Simulation summary

When Sr₂ZnN₂ (I4/mmm) (at the lattice parameters of Ca₂ZnN₂) is calculated with GGA-PBE (remark: doubtful), the mean electron mass is 1.10 m_e. We ran DFT-LDA on hexagonal sodium antimonide ((0001)-plane biaxial strain: +2%) and found that its mean electron mass is 0.06 m_e. Experiment gives ZnTe (F-43m) an electron mass of 0.13 m_e. We ran GGA-PBE on zinc telluride (ZnTe) and found that its mean electron mass is 0.09 m_e. When InAl2PAs2 (P3m1) is calculated with GGA-PBEsol (remark: doubtful), the mean electron mass is 0.34 m_e. We ran DFT-LDA on BaMg₂Sb₂ (P3̄m1) (at the lattice parameters of BaMg₂Bi₂) and found that its mean electron mass is 0.31 m_e. When BeMoO4 (I-4) is calculated with optB86b-vdW (remark: doubtful), the mean electron mass is 3.68 m_e. When rock-salt CaTe (Fm-3m) (at 0.5 GPa) is calculated with rev-vdW-DF2, the mean electron mass is 0.35 m_e. We ran GGA-PBEsol on Sc2AlN3 (I4/mmm) (+4.5% uniaxial strain along [001]) (remark: doubtful: the gap is so narrow that the bands may be inverted) and found that its mean electron mass is 0.18 m_e. We ran GGA-PBE on cristobalite-type boron phosphate and found that its mean electron mass is 0.58 m_e. When ordered Hg₀.₅Zn₀.₅S (P3m1) is calculated with PW91, the mean electron mass is 0.07 m_e. We ran DFT-LDA on B₂AsSb (R3m) (at a pressure of 4 GPa) and found that its mean electron mass is 0.30 m_e. When Cs₄HF₃ (Pm3̄m) is calculated with GGA-PBEsol, the mean electron mass is 0.63 m_e. We ran GGA-PBE on rock-salt BaS (Fm-3m) and found that its mean electron mass is 0.43 m_e. We ran GGA-PBEsol on In2ScN3 (P-3m1) and found that its mean electron mass is 0.16 m_e. We ran PBEsol+U on BaCu₂O₂ (I4/mmm) and found that its mean electron mass is 0.24 m_e. We ran r²SCAN on 2H-silver gallium oxide and found that its mean electron mass is 0.35 m_e. When rock-salt NaCl (Fm-3m) is calculated with rSCAN, the mean electron mass is 0.40 m_e. When GaB₃P₄ (P4̄3m) is calculated with PBE+D3, the mean electron mass is 0.24 m_e. When HfSnS₄ (I4̄) is calculated with DFT-LDA (remark: doubtful: it relaxed to a cell whose proportions differ from the given one's by over 8%), the mean electron mass is 0.56 m_e. When cubic K3Bi (Fm-3m) (on the lattice of K3Sb) is calculated with r²SCAN, the mean electron mass is 0.12 m_e. We ran DFT-LDA on cubic BAs (F-43m) (+3% biaxial strain in the (001) plane) and found that its mean electron mass is 0.30 m_e. We ran GGA-PBEsol on Al4Sb3As (P-43m) and found that its mean electron mass is 0.17 m_e. We ran revPBE+D3(BJ) on CaAlSiH (P3m1) ((0001)-plane biaxial strain: -2%) and found that its mean electron mass is 0.35 m_e. We ran r²SCAN on zinc-blende tin carbide and found that its mean electron mass is 0.08 m_e. We ran GGA-PBEsol on BAlPSb (P3m1) and found that its mean electron mass is 0.26 m_e. We ran MS2 on calcite CaCO3 (R-3c) and found that its mean electron mass is 1.81 m_e. When HfSiC₂ (P3m1) is calculated with GLLB-SC, the mean electron mass is 0.41 m_e. We ran LAK on MgO (Fm-3m) (+1.6% uniaxial strain along [001], other dimensions held) and found that its mean electron mass is 0.36 m_e. We ran GGA-PBEsol on potassium tetrabromoplatinate(II) (K₂PtBr₄) (P4/mmm) ((001)-plane biaxial strain: +2%) and found that its mean electron mass is 0.73 m_e. When BGaP₂ (P4̄m2) is calculated with r2SCAN+D3(BJ), the mean electron mass is 0.26 m_e. When unstrained ZnS (zincblende, F-43m) is measured, the electron mass is 0.34 m_e (average mass at zone centre). We ran TPSS on sphalerite (zinc sulfide) ((001)-plane biaxial strain: -1.5%) and found that its mean electron mass is 0.18 m_e. When zinc-blende Si₀.₅Ge₀.₅ ((001)-plane biaxial strain: -1%) is calculated with GFN1-xTB (tight binding) (remark: doubtful: the gap is so narrow that the bands may be inverted), the mean electron mass is 0.30 m_e.